r²SCAN run on MgIn2Se2S2 in R-3m finished: calculated band gap = 1.62 eV
HSE run on Li4FeNbW2O12 in P1 finished: calculated band gap = 3.70 eV
G0W0 with spin-orbit coupling run on 3R-AgScO2 finished: calculated band gap = 3.69 eV; vs experiment: optical gap 3.8 eV (powder, diffuse reflectance)
HSE run on Al15RhGe16O48 in P312 finished: calculated band gap = 4.53 eV
HSE run on KHC5O4S2 in P2_1/c finished: calculated band gap = 1.69 eV
r²SCAN run on TaNi15Cu4 in P4/mmm finished: calculated band gap = 0.00 eV
HSE run on ZnSc2Se4 spinel finished: calculated band gap = 0.99 eV; vs experiment: band gap 1.33 eV (powder, band-to-band photoluminescence peak)
HSE run on RhBO3 in R-3c finished: calculated band gap = 3.20 eV